At the PBE level, a Ga_{In} center (6-fold site) in trigonal In3Ni2 (#164) (substitution level 1/18) shows a ΔE_sub of -0.35 eV. According to WC, AlNbN2Br2 (Pm) has a calculated E_gap of 0.96 eV. According to SCAN, a sheet of WMoO6 (Amm2) (1 layer) (remark: doubtful) has an electron affinity χ of 8.04 eV. According to PET-OMat-S (machine-learned potential), a V_{Te}^{0} center (site 4 of 6) in a sheet of BiSb2ScTe6 (20-atom host supercell, chemical potentials taken from the elemental phases) has a defect formation energy of 1.98 eV. According to PBE, a V_{Al}^{0} center (site 1 of 4) in tetragonal Al5Au4Zn3 (#111) (24-atom host supercell) has a near-Fermi-level density of states (DOS, window half-width ≈ 0.4 eV) of 0.336 states/eV per atom. At the PET-MAD-S 1.6 (machine-learned potential) level, Sn substituting for Ga (site 2 of 3) in InGaN2 (Cm) (1 in 9) shows a ΔE_sub of 0.96 eV. According to PBE+D3(BJ), 4H-GaSe has an a-axis length of 3.773 Å, a unit-cell edge length c of 31.78 Å, a mass per unit volume of 5.043 g cm⁻³, an average distance from each atom to its closest neighbor of 2.460 Å and a mean interlayer distance of 7.945 Å. Experiment gives it a = 3.755, c = 31.99 Å (4-layer polytype, crystal structure determination). Experiment gives GaSe (hexagonal) a density of 5.03 g/cm³ (300 K). At the HSE06@PBE level, a V_{O}^{0} center (site 4 of 4) in orthorhombic GeMg2O4 (#74) (28-atom host supercell) shows a calculated max. energy gap near E_F of 3.449 eV and a calculated energy separation between the highest filled and lowest empty states of 3.449 eV. Experiment gives GeMg2O4 (spinel, Fd-3m) an optical gap of 5.1 eV (film, spectroscopic ellipsometry). According to r²SCAN+D3(BJ), monoclinic Se4SnTi (#10) has an a-axis length of 6.001 Å, a b lattice parameter of 3.686 Å and a unit-cell edge length c of 6.559 Å. According to LDA, cubic Mo (111) (#229) (film thickness 4.6 Å) (remark: doubtful) has a near-Fermi-level density of states (DOS, window half-width ≈ 0.2 eV) of 0.651 states/eV per atom. At the PBE+U level, cubic BaO6SbSrV (#216) shows a maximum site-projected spin moment of 1.937 Bohr magnetons. At the PBE level, trigonal Cd4Mg2S3Se3 (#164) (remark: doubtful) shows a near-Fermi-level density of states (DOS, window half-width ≈ 0.4 eV) of 0.084 states/eV per atom. At the r2SCAN level, Ga substituting for Ge in WMoGeSi3 (Cm) (16.7% Ga) shows an a-axis length of 8.551 Å, a b lattice parameter of 3.234 Å, a unit-cell edge length c of 6.469 Å, a mean dopant–neighbour distance over the 10 closest atoms of 2.658 Å and a ΔV/V (per-atom volumes) of -0.024 %. According to r²SCAN+D3(BJ), the (11-20) surface of LuGaO3 (R3c) (8.1 Å film) has an electron affinity χ of 3.56 eV. At the PBEsol level, a neutral O vacancy (next to 4 Zn) in MgZnO2 (P3m1) (32-atom cell, from the pure elements) shows a defect formation energy of 3.94 eV. According to PBE, a neutral Pt-on-Ti antisite in TiPtSi (I-4m2) (under -0.8% of biaxial strain in the (001) plane (on the ordered crystal's own axes), 24-atom cell, from the pure elements) has a defect formation energy of 3.98 eV. According to PBE, a V_{Sn}^{0} center in rhombohedral PbSSnTe (#160) (28-atom host supercell, chemical potentials taken from the elemental phases) has a defect formation energy of 1.37 eV. At the PBEsol+U level, trigonal BaMnO6SnSr (#156) shows a maximum site-projected spin moment of 2.903 Bohr magnetons. At the r2SCAN level, hexagonal Ag2CO3 (#194) shows a calculated E_gap of 1.08 eV. In experiments on Ag2CO3 (monoclinic, P21/m), the band gap is 2.5 eV. At the PET-MAD-S 1.6+D3(BJ) (machine-learned potential) level, rhombohedral PbSe2Zn (#160) shows a mean atomic volume of 28.8 Å3/atom. According to PBE, the (110) surface of Cs2CaZnBr6 (Fm-3m) (11.8 Å film) has a calculated E_gap of 2.60 eV. According to PBE, rhombohedral CoRh (#166) has a mean atomic volume of 12.9 Å3/atom. At the PBE level, tetragonal As2CaNi2 (100) (#139) (film thickness 8.2 Å) shows a near-Fermi-level density of states (DOS, window half-width ≈ 0.2 eV) of 0.595 states/eV per atom. At the SevenNet-l3i5+D3(BJ) (machine-learned potential) level, trigonal BeCdHgTe3 (#156) shows a mean atomic volume of 30.5 Å3/atom.